| Crystal | Space group | Method | Result | measured |
|---|---|---|---|---|
| lithium silver oxide (LiAg3O2) | Ibam | r2SCAN+rVV10 | modulus of elasticity in shear 22 GPa; Young's modulus (Y) 61 GPa | - |
| LaPt2Si2 | I4/mmm | DFT-r2SCAN | net spin moment 0.00 Bohr magnetons per atom | - |
| MgSiO2(OH)2 | Pm | r2SCAN+D3 | net spin moment 0.00 Bohr magnetons per atom | - |
| rubidium indium bromide (RbInBr2) | Pnma | r2SCAN+rVV10 | formation enthalpy -1.34 eV/atom | - |
| AgGdS2 | I41md | r2SCAN+rVV10 | maximum atomic magnetic moment μ_max 6.95 μB; magnetisation μ0M 0.00 T; magnetic energy difference ΔE = E_other − EFM (lowest-energy other order) -5 meV per magnetic atom | - |
| K2Pd3Te4 | Fmmm | a Pourbaix diagram (r2SCAN, with tabulated energies of ions and oxides) | highest atomic fraction in aqueous or gaseous species (excluding O and H atoms) at pH 1 over the potential range −0.7 to 0.7 V 60 %; volume ratio of oxygen-containing solid products to the parent phase at its least stable potential between −0.7 and 0.7 V at pH 1 0.0; largest thermodynamic driving force for aqueous decomposition at pH 1 over the −0.7 to 0.7 V potential window 0.62 eV/atom | - |
| zirconium platinum germanide (ZrPtGe) | Pnma | r2SCAN+rVV10 | formation enthalpy -1.08 eV/atom | - |
| L12 NbRu3 | - | DFT-PBE | modulus of elasticity in shear 128.5 GPa; Young's modulus (Y) 333 GPa | - |
| VSiC2 | R-3m | DFT-r2SCAN | K0 273 GPa | - |
| calcium niobium oxide (CaNb3O6) | P6_322 | DFT-PBEsol | calculated energy gap 0.00 eV | - |
| intermetallic Ti5Ga4 | P6_3/mcm | DFT-r2SCAN | average volume per atom 16.0 A^3/atom | volume = 16.21 Å³/atom (diffraction) |
| iron arsenide (Fe2As) | P4/nmm | DFT-r2SCAN | net spin moment 0.00 Bohr magnetons per atom | - |